DFT results

Experiment gives unstrained Cr3Pt (Pm-3n) a volume of 13.08 Å³/atom (diffraction). r2SCAN meta-GGA predicts that A15 Cr3Pt (space group Pm-3n) (under biaxial strain of +0.75% in the (111) plane) has a mean atomic volume of 12.5 Å^3/atom. SCAN+rVV10 gives FrCsPtH2 (space group P4/nmm) a mean atomic volume of 25.8 Å^3/atom.